Computed values

We ran PBE on orthorhombic Bi2FeK4 (C2221) and found that its unit cell dimension a is 6.218 Å, its b lattice parameter is 10.72 Å and its unit-cell edge length c is 17.53 Å.
We ran PBE on tetragonal Co4Fe5Ni3Pt2 (P4mm) and found that its unit cell dimension a is 2.885 Å, its unit-cell edge length c is 20.28 Å, its density ρ is 10.64 g/cc, its ⟨dNN⟩ is 2.462 Å, its minimum distance from Pt to its nearest neighbors is 2.635 Å and its distance from Pt to its farthest first-shell neighbor is 3.014 Å.
When orthorhombic In8S4SeTe3 (Cmm2) (uniaxially strained by -0.75% along [001]) is calculated with PBEsol, the unit cell dimension a is 6.776 Å, the b lattice parameter is 11.44 Å, the unit-cell edge length c is 11.12 Å, the density ρ is 5.810 g/cc, the ⟨dNN⟩ is 2.759 Å and the minimum distance from In to its nearest neighbors is 2.499 Å.
We ran PBEsol on monoclinic Ge3N8Si2Sn (C2) and found that its unit cell dimension a is 9.555 Å, its b lattice parameter is 6.878 Å, its unit-cell edge length c is 6.688 Å, its density ρ is 5.312 g/cc, its ⟨dNN⟩ is 1.782 Å and its conventional unit cell angle β is 134.1 deg.
When monoclinic NbP2Ta (Cm) is calculated with PBEsol, the unit cell dimension a is 11.77 Å, the b lattice parameter is 3.309 Å, the unit-cell edge length c is 6.637 Å, the density ρ is 8.989 g/cc, the ⟨dNN⟩ is 2.515 Å and the conventional unit cell angle β is 106.3 deg.
We ran PBEsol on tetragonal Co2Si2Zr (I4/mmm) (uniaxially strained by +3% along [001]) and found that its unit cell dimension a is 3.680 Å, its unit-cell edge length c is 9.896 Å, its density ρ is 6.572 g/cc, its ⟨dNN⟩ is 2.364 Å, its minimum distance from Zr to its nearest neighbors is 2.865 Å and its distance from Zr to its farthest first-shell neighbor is 3.083 Å.
When tetragonal O6SrTi2Zr (P4/mmm) (at a pressure of 12 GPa) is calculated with PBEsol, the unit cell dimension a is 3.786 Å, the unit-cell edge length c is 7.524 Å, the density ρ is 5.705 g/cc, the ⟨dNN⟩ is 2.027 Å, the minimum distance from Sr to its nearest neighbors is 2.677 Å and the distance from Sr to its farthest first-shell neighbor is 2.807 Å.
We ran PBEsol on tetragonal Br3Cl3Cs2Pb2 (P-4m2) (+2% (001) biaxial strain) and found that its unit cell dimension a is 5.863 Å, its unit-cell edge length c is 11.43 Å, its density ρ is 4.335 g/cc, its ⟨dNN⟩ is 3.115 Å, its minimum distance from Cs to its nearest neighbors is 4.016 Å and its distance from Cs to its farthest first-shell neighbor is 4.174 Å.
We ran PBE+D3(BJ) on beta-gallium monosulfide (P63/mmc) (+4.5% (0001) biaxial strain) and found that its unit cell dimension a is 3.748 Å, its unit-cell edge length c is 15.03 Å, its density ρ is 3.697 g/cc, its ⟨dNN⟩ is 2.388 Å, its minimum distance from Ga to its nearest neighbors is 2.388 Å and its distance from Ga to its farthest first-shell neighbor is 2.454 Å. As measured, unstrained GaS (P63/mmc) has a = 3.59 Å and a density of 3.86 g/cm³ (298 K).
We ran PBEsol on alpha-GeTe (R3m) (at 1.5 GPa) and found that its unit cell dimension a is 4.131 Å, its unit-cell edge length c is 10.32 Å, its density ρ is 6.539 g/cc, its ⟨dNN⟩ is 2.820 Å, its minimum distance from Te to its nearest neighbors is 2.820 Å and its distance from Te to its farthest first-shell neighbor is 3.072 Å. In the lab, GeTe (R3m) at ambient pressure shows a = 4.16, c = 10.677 Å (powder XRD). In the lab, GeTe (rhombohedral, R3m) at ambient pressure shows a density of 6.19 g/cm³.
We ran PBE+D3(BJ) on monoclinic AlInNSb (Pm) (+1.6% (001) biaxial strain) and found that its unit cell dimension a is 5.786 Å, its b lattice parameter is 3.259 Å, its unit-cell edge length c is 8.543 Å, its density ρ is 5.727 g/cc, its ⟨dNN⟩ is 2.208 Å and its minimum distance from N to its nearest neighbors is 1.882 Å.
We ran PBEsol on rhombohedral Bi2FeO6Ru (R3) (+1% (0001) biaxial strain) and found that its unit cell dimension a is 5.674 Å, its unit-cell edge length c is 13.06 Å, its density ρ is 9.177 g/cc, its ⟨dNN⟩ is 2.078 Å, its minimum distance from Ru to its nearest neighbors is 2.026 Å and its distance from Ru to its farthest first-shell neighbor is 2.030 Å.
When trigonal Al2GaInN4 (P3m1) is calculated with PBE, the unit cell dimension a is 3.251 Å, the unit-cell edge length c is 10.66 Å, the density ρ is 5.010 g/cc and the ⟨dNN⟩ is 1.943 Å.
When monoclinic GeSi5W3 (Cm) (uniaxially strained by -1.5% along [010]) is calculated with r²SCAN, the unit cell dimension a is 12.09 Å, the b lattice parameter is 4.502 Å, the unit-cell edge length c is 4.558 Å, the density ρ is 10.41 g/cc, the ⟨dNN⟩ is 2.592 Å and the minimum distance from W to its nearest neighbors is 2.591 Å.
We ran r²SCAN on cubic CuNi2Sn (F-43m) (at a pressure of 1.5 GPa) and found that its unit cell dimension a is 5.915 Å, its density ρ is 9.616 g/cc, its ⟨dNN⟩ is 2.561 Å, its minimum distance from Ni to its nearest neighbors is 2.561 Å, its distance from Ni to its farthest first-shell neighbor is 2.561 Å and its ΔV/V is -0.883 %.
When trigonal Te (P3121) is calculated with PBEsol, the unit cell dimension a is 4.318 Å, the unit-cell edge length c is 5.951 Å, the density ρ is 6.616 g/cc and the ⟨dNN⟩ is 2.911 Å. When it is measured, a = 4.457, c = 5.927 Å (A8 (Se type), hexagonal, 298 K) and the density is 6.24 g/cm³ (hexagonal-rhombohedral, metallic).